In the lab, bulk TaLiO3 (R3c) shows a smallest direct gap of 4.9 eV (298 K).
Q: What does PBE0@PBE give for the LiNbO3-type TaLiO3 (11-20) surface (d_slab = 10.4 Å)?
A: The calculated smallest direct gap is 5.973 eV.

Experimentally, bulk TiO2 (brookite, Pbca) has a band gap of 3.2 eV (direct).
Q: What does HSE06 give for the (010) face of brookite (TiO2) (d_slab = 13.9 Å)?
A: The calculated smallest direct gap is 3.714 eV.

Q: What does HSE06 give for the (11-20) surface of Sn2SeTe in R-3m (4.3 Å film)?
A: The calculated smallest direct gap is 1.586 eV.

Q: What does PBE+D3(BJ) give for CdZn2S2Se in P3m1?
A: The calculated smallest direct gap is 0.713 eV.

Task: estimate the HSE06@PBE result for the LiSbSe2 (010) surface in P21/m (d_slab = 8.6 Å).
Answer: calculated smallest direct gap 0.964 eV

As measured, SnS1.25Se0.75 (alloy, P-3m1) has an optical gap of 1.71 eV (300 K, piezoreflectance).
Task: estimate the HSE06@PBE result for Sn4S5Se3 in Pm.
Answer: calculated smallest direct gap 1.493 eV

As measured, InGaP2 (R3m) has a band gap of 1.85 eV (CuPt-ordered, 298 K, ordered alloy, smallest gap observed).
Q: What does rSCAN give for CuPt-ordered InGaP2 in R3m?
A: The calculated smallest direct gap is 1.054 eV.

Task: estimate the PBE0 result for the Al2ScInO6 (010) surface in P21/c (d_slab = 10.3 Å).
Answer: calculated smallest direct gap 3.968 eV